Simulation summary

InGaNSb (space group Pmc21), -2% uniaxial strain along [001]
functional: GGA-PBEsol
volume: 20.9 Å³/atom

monoclinic YSc<sub>4</sub>InN<sub>6</sub> (space group Cm), (100) biaxial strain, ε = +2%
functional: PET-OMAD-S (machine-learned potential)
volume: 12.2 Å³/atom

Ta3AlC2 (space group P63/mmc), +3.6% biaxial strain in the (0001) plane
functional: r²SCAN
volume: 13.8 Å³/atom
measured: unstrained Ta3AlC2 (P63/mmc): volume = 13.18 Å³/atom (293 K, diffraction)

ilmenite-type MgGeO<sub>3</sub> (space group R-3)
functional: GGA-PBEsol
volume: 9.8 Å³/atom
measured: volume = 9.67 Å³/atom (diffraction)

monoclinic CsH<sub>2</sub>SbO<sub>4</sub> (space group P2<sub>1</sub>)
functional: MACE-MPA-0 (machine-learned potential)
volume: 18.7 Å³/atom

AlPN2 (space group P-6m2)
functional: PBE+D3(BJ)
volume: 12.2 Å³/atom

tetragonal RuNiAl<sub>3</sub> (space group I4mm)
functional: SevenNet-l3i5 (machine-learned potential)
volume: 13.4 Å³/atom

trigonal W<sub>2</sub>CrO<sub>9</sub> (space group P-3m1)
functional: PET-OMAD-S (machine-learned potential)
volume: 13.0 Å³/atom

tetragonal FeCu<sub>3</sub> (space group P4/mmm), (001) biaxial strain, ε = +2.4%
functional: PET-OMat-S (machine-learned potential)
volume: 12.1 Å³/atom

zinc blende SnC
functional: PET-MAD-S 1.6 (machine-learned potential)
volume: 16.1 Å³/atom

monoclinic Ge<sub>3</sub>Hf<sub>3</sub>N<sub>8</sub> (space group Pm)
functional: PET-OMat-S (machine-learned potential)
volume: 14.8 Å³/atom

1T-PtSe<sub>2</sub> (space group P-3m1), (0001) biaxial strain, ε = +0.8%
functional: PBE+D3(BJ)
volume: 19.9 Å³/atom
measured: unstrained PtSe2 (P-3m1): volume = 20.18 Å³/atom (diffraction)